First-principles data

With r2SCAN+rVV10, we obtain for Yb2GeSe4 (P21/m, no. 11) a Se 4p PDOS per atom integrated over occupied states of 4.5 and an occupied Se 4p band center relative to the Fermi level of -3.73 eV. Calculations on VBr4 (P-42m) with HSE06 yield a computed Eg of 1.82 eV. Calculations on MoNpBi2O8 (Cmmm, no. 65) with r²SCAN yield a magnetic moment of 0.00 μB/atom. In experiments on EuPO4 (P21/c), the volume is 11.73 Å³/atom (diffraction). Calculations on EuPO4 (P21/c) with r²SCAN yield a mean atomic volume of 11.9 A^3/atom. Calculations on LaNiNpO6 (P-31c) with HSE06 yield a largest sphere-integrated Ni moment magnitude of 1.69 Bohr magnetons. Calculations on Y4GaCBi (Cmcm, no. 63) with r²SCAN yield a reflectance at 450 nm of 40 %, a reflectance at 550 nm of 40 %, a reflectance at 633 nm of 45 % and a reflectance at 650 nm of 45 %. With r²SCAN, we obtain for Ag2Mg9Ca3 (Immm, no. 71) a ratio of absorption cross-section to particle volume for a small sphere suspended in water at wavelengths of 400 to 700 nm of 24 μm²/μm³ and a ratio of absorption cross-section to particle volume for a small sphere suspended in water at wavelengths of 700 to 1350 nm of 2.4 μm²/μm³. With r2SCAN+rVV10, we obtain for UCs2O2Cl4 (C2/m, no. 12) a rigidity modulus of 7.5 GPa, a Young's modulus of elasticity of 20.0 GPa, a Poisson's ratio (μ) of 0.32, a ρ_calc of 4.41 g/cm³, a bulk modulus under hydrostatic loading of 18.7 GPa and a universal anisotropy of 1.1.